Computed values

compound	space group	observed	method	remark	result
GaIn2MnO6	P-6m2	-	r²SCAN	-	E_f -1.95 eV per atom
GdB2C2	P4/mbm	-	GGA-PBE	-	cell volume per atom 10.5 A^3/atom
K2MoCl4	P4/mmm	-	r²SCAN	-	calculated bandgap 2.13 eV
Co2MnSc	Fm-3m	-	GGA-PBE	-	site magnetic moment (max.) 2.94 μ_B; saturation magnetization 0.95 T; modulus of the electron spin polarization P(EF) 55 %; magnetic energy difference ΔE = E_other − EFM (lowest-energy other order) 84 meV per magnetic atom
Ir4Mg2CaGe2	I4/mmm	-	r²SCAN	-	shear modulus of elasticity 65 GPa; elastic modulus 168 GPa
BiRuSe	P21/c	-	r²SCAN	-	E_f -0.30 eV per atom
Mn7CuO12	P1	-	r²SCAN	the magnetic order is undecided	site magnetic moment (max.) 3.87 μ_B; saturation magnetization 0.00 T; modulus of the electron spin polarization P(EF) 0.0 %; magnetic energy difference ΔE = E_other − EFM (lowest-energy other order) -34 meV per magnetic atom
TaBeB4	Cmmm	-	r²SCAN	-	net spin moment 0.00 μ_B/atom
Ba2B3O4F5	P2_1	-	r²SCAN	-	mass per unit volume 4.72 g/cm3; energy relative to competing phases 4 meV atom⁻¹; cohesive energy of the solid 6.10 eV per atom
Mg2GaO2(BO3)	P2/m	-	r²SCAN	-	mass per unit volume 4.06 g/cm3; cohesive energy of the solid 5.59 eV per atom
Co2K2O5	C2/m	-	r²SCAN+U	-	shear modulus of elasticity 33 GPa; elastic modulus 84 GPa
K7Si3C32F21	P3	-	r²SCAN+rVV10	-	net spin moment 0.00 μ_B/atom
VO	P6_3/mmc	VO (Fm-3m): volume 8.74 Å³/atom (diffraction)	r²SCAN	-	cell volume per atom 9.7 A^3/atom
AlNiLa2O6	R32	-	r²SCAN+U	-	E_f -3.08 eV per atom
BSF	R3m	-	HSE	-	calculated lowest direct bandgap 5.88 eV
Os2W8C7	R-3m	-	GGA-PBEsol	-	cell volume per atom 11.0 A^3/atom